orthorhombic NaLi3CuAgSb2 in Pmm2, #25 | r2SCAN+rVV10 | density ρ 5.41 g cm⁻³ | formation energy ΔEcp relative to the most competing phases 50 meV/atom | cohesive energy (E_coh) 2.79 eV per atom
Na3CaFe2(PO4)3 in R-3c | r2SCAN+U | theoretical bandgap energy 3.2 eV
chalcopyrite AgInTe2 | r2SCAN+rVV10 | incompressibility 45 GPa; vs lab value: bulk modulus = 34.01 GPa (powder)
Pd3SnO8 in P21/c | r2SCAN | incompressibility 198 GPa
hexagonal Cs4Ba3Bi(CO3)4SeF3 in P-6m2, #187 | rev-vdW-DF2 | formation enthalpy -2.2 eV per atom
trigonal LaPtTaO6 in P312, #149 | r2SCAN | formation enthalpy -2.5 eV per atom
orthorhombic SrNbO2N in Ima2, #46 | r2SCANh | magnetic moment 0.0 μ_B/atom
tetragonal ScHf7Os8 in P4/mmm, #123 | r2SCAN | average volume per atom 17 Å³/atom
orthorhombic Zn2GeCl3F3 in Pna21, #33 | HSE06 | formation enthalpy -1.8 eV per atom
orthorhombic BaGaO3 in Cmcm, #63 | r2SCAN | average volume per atom 14 Å³/atom
ramsdellite-type TiO2 | HSE06 | average volume per atom 11 Å³/atom; vs lab value: volume = 11.43 Å³/atom (diffraction)
orthorhombic CdGeS in Pmn21, #31 | HSE06 | theoretical bandgap energy 1.1 eV
tetragonal Hf2Co2SnSb in I-42d, #122 | r2SCAN | theoretical bandgap energy 0.0 eV
rhombohedral CaHf6TiCo6PtSb7As in R3m, #160 | Boltzmann equation in the hybrid HSE06 (remark: k-mesh untested) | maximum-to-minimum directional phonon thermal conductivity ratio at 300 K from HSE06 5.4 | phonon thermal conductivity κph at 300 K in the direction of poorest heat conduction, calculated with HSE06 1.33 W/(m·K) | average lattice thermal conductivity at 300 K from the Boltzmann transport equation (HSE06) 5.28 W/(m·K)
tetragonal K4ZnMnV4O14 in P-4, #81, temperature: 300 | HSE06 | Γ_4ph/Γ_total of heat-carrying modes (300 K, BTE, HSE06) 32.1 % | Λ50 at 300 K (phonon BTE, HSE06) 3.1 nm
orthorhombic Ca3IrN3 in Cmcm, #63 | r2SCAN | modulus of rigidity (G) 57 GPa | elastic modulus 143 GPa
monoclinic Ca2ReO4(AsO4) in C2, #5 | r2SCAN | density ρ 5.23 g cm⁻³ | cohesive energy (E_coh) 5.47 eV per atom
Na3Li3As2 in Cmce | HSE06 | theoretical smallest direct band-gap energy Eg,dir 1.36 eV
AuS in P21/c, temperature: 300 | r2SCAN+rVV10 | maximum directional lattice thermal conductivity at 300 K from the Boltzmann transport equation with r2SCAN 8.92 W/(m·K) | direction-averaged phonon thermal conductivity of the isotopically pure crystal at 300 K from the Boltzmann transport equation with r2SCAN 6.48 W/(m·K) | τ_4ph⁻¹/τ_tot⁻¹ for heat-carrying modes (r2SCAN-BTE, T = 300 K) 12.8 % | phonon mean-free-path at a normalised accumulated thermal conductivity of 0.5 at 300 K (Peierls–Boltzmann equation, r²SCAN) 48.8 nm | r2SCAN phonon thermal conductivity in the a direction at 300 K from Boltzmann transport theory 8.71 W/(m·K) | BTE-calculated b-direction phonon thermal conductivity κph at 300 K in r2SCAN 3.90 W/(m·K)
tetragonal Pb2TiO4 in P42/mbc, #135 | HSE06 | theoretical bandgap energy 2.7 eV
orthorhombic V2Mn5Co2Ga3 in Immm, #71 | r2SCAN | modulus of rigidity (G) 78 GPa | elastic modulus 190 GPa
tetragonal GaIrTeO6 in P42nm, #102 | HSE06 | magnetic moment 0.0 μ_B/atom
PbNb2O6 in Amm2 | r2SCAN+rVV10 | density ρ 6.45 g cm⁻³ | formation energy ΔEcp relative to the most competing phases 50 meV/atom | cohesive energy (E_coh) 6.35 eV per atom; vs lab value: PbNb2O6 (phase not stated): density = 6.6 g/cm³ (298 K)
Rh13Al2 in P-1 | r2SCAN | density ρ 11.24 g cm⁻³ | formation energy ΔEcp relative to the most competing phases 53 meV/atom | cohesive energy (E_coh) 5.45 eV per atom | electronic density of states at the Fermi level N(EF) 1.00 per eV per atom